Within SOGGA, rhombohedral LaScO3 (space group R3c, rhombohedral) (fixed YScO3 cell) is found to have a theoretical direct band gap of 4.418 eV. In experiments on unstrained LaScO3 (Pnma), the band gap is 6.0 eV (onset of optical conductivity).
Bi3SbSe2Te4 (space group Pm) was studied in r²SCAN+D3(BJ), where its crystallographic density D_x equals 7.241 g/cm^3, its mean distance to the closest neighbouring atom equals 3.007 angstrom, its cell length a equals 7.413 angstrom, its lattice constant b equals 4.274 angstrom, its unit-cell parameter c equals 10.55 angstrom and its interaxial angle β in the conventional cell equals 103.5 degrees.
trigonal SnGeSi4 (space group P3m1, trigonal) was studied in LAK, where its harmonic average of the effective mass of holes over crystal directions equals 0.190 m0.
trigonal VWS3Se (space group P3m1, trigonal) was studied in r²SCAN+rVV10, where its net spin moment equals 0.16 μB/atom.
Ge5SSe3Te (space group R3m) was studied in r2SCAN (remark: without LO-TO splitting), where its highest Γ-point phonon frequency equals 253 1/cm.
Within HSE06, AlGeTe3 (space group P-31m) is found to have a theoretical bandgap of 1.64 eV.
Within r2SCAN, ZrAuAl (space group P63/mmc) (+3% uniaxial strain along [11-20], other dimensions held) is found to have a min. optical phonon freq. at Γ (imag. as negative) of -98.16 1/cm.
tetragonal Cu2AlBSe4 (space group I-4, tetragonal) (+3% strain along the [001] axis, no transverse cell relaxation) was studied in PBEsol, where its theoretical direct band gap equals 1.204 eV.
Within HSE06, rhombohedral Na3VH6 (space group R-3, rhombohedral) (remark: doubtful: the run may have ended in a false, metastable or unconverged electronic or spin state) is found to have a formation energy per atom of -0.16 eV/atom.
Within PBEsol, triclinic ordered Hf0.5Zr0.5Pb2 (space group P-1, triclinic) is found to have a crystallographic density D_x of 12.39 g/cm^3, a mean distance to the closest neighbouring atom of 3.069 angstrom, a cell length a of 6.115 angstrom, a lattice constant b of 6.117 angstrom, a unit-cell parameter c of 8.156 angstrom and a mean nearest-neighbour (NN) distance of zirconium for a coordination number of 12 of 3.298 angstrom.
monoclinic La2Hf2O7 (space group C2/m, monoclinic) was studied in PBEsol, where its min. optical phonon freq. at Γ (imag. as negative) equals 74.23 1/cm, its mean high-frequency relative permittivity equals 3.765 and its static refractive index n(0) averaged over directions equals 1.940.
rhombohedral Na5NCl2 (space group R-3m, rhombohedral) was studied in PET-MAD-S 1.6 (machine-learned potential) (remark: without LO-TO splitting), where its highest Γ-point phonon frequency equals 439 1/cm.
tetragonal ordered RbSrAs0.5Sb0.5 (space group P4mm, tetragonal) was studied in TASK (remark: doubtful), where its CBM effective mass equals 0.32 m0.
cubic LiTiRhPb (space group F-43m, cubic) was studied in PET-OMAD-S (machine-learned potential), where its formation energy per atom equals -0.41 eV/atom.
orthorhombic IrCu2Al4 (space group Cmmm, orthorhombic) was studied in PET-OMat-S (machine-learned potential), where its volume per atom equals 14.6 Å³/atom.
Within PBEsol, CaSiN2 (space group I-42d) is found to have a static refractive index n(0) averaged over directions of 2.251 and a refractive index difference n_e − n_o of -0.033.
Within r2SCAN, tetragonal TiZr2Si2 (space group P4/mbm, tetragonal) is found to have a phonon-limited basal-plane resistivity at 300 K of 49.66 μΩ-cm, a c-axis electron-phonon resistivity at 300 K of 45.16 μΩ-cm, an EPC constant λ of 0.376 and an electron mean free path (EMFP) at 300 K of 3.608 nm.
tetragonal B2NP (space group P-4m2, tetragonal) (at 4 GPa) was studied in PBEsol, where its theoretical direct band gap equals 0.258 eV.
trigonal SrAl2C2 (space group P-3m1, trigonal) (under biaxial strain of +0.5% in the (0001) plane) was studied in HSE06, where its theoretical bandgap equals 1.14 eV.
Within PET-MAD-S 1.6 (machine-learned potential), Sn2Pb3S2Te3 (space group Cm) is found to have a volume per atom of 31.1 Å³/atom.
Within r²SCAN+D3(BJ), Cd2HgAsI3 (space group Pm) is found to have a CBM effective mass of 0.17 m0.
monoclinic ZnSiPSb (space group Cc, monoclinic) (under biaxial strain of +1.5% in the (001) plane) was studied in PBEsol, where its volume per atom equals 22.8 Å³/atom.
Within HISS, trigonal TaWSe3Te (space group P3m1, trigonal) is found to have a density of states within about 0.2 eV of the Fermi energy of 0.376 states/eV per atom.
Within HSE06, tetragonal CuInCl4 (space group I-4, tetragonal) (remark: doubtful: it relaxed to a cell whose proportions differ from the given one's by over 8%) is found to have a min. optical phonon freq. at Γ (imag. as negative) of 46.05 1/cm.